Simulation summary

compound & symmetry & theory & result & experiment \\
\hline
rhombohedral Ba3Cu2H8 & R-3m, #166 & DFT-r2SCAN & D_calc 4.83 g/cm^3; energy relative to competing phases 3 meV atom⁻¹; cohesive energy of the solid 2.98 eV per atom & - \\
Cu3Au-type PaIr3 & - & DFT-PBE & V/N 17 A^3/atom & volume = 16.57 Å³/atom (diffraction) \\